Calculated properties

w-BN (P63mc) (+1.6% biaxial strain in the (11-20) plane, other dimensions held) was studied in PBE+D2, where its hole mass (harmonic mean over directions) equals 0.691 m_e.
half-Heusler YPtSb (at a pressure of 1.5 GPa) was studied in rSCAN, where its volume equals 23.5 Å³ per atom. Measurements on YPtSb (F-43m) at ambient pressure find a volume of 23.05 Å³/atom (diffraction).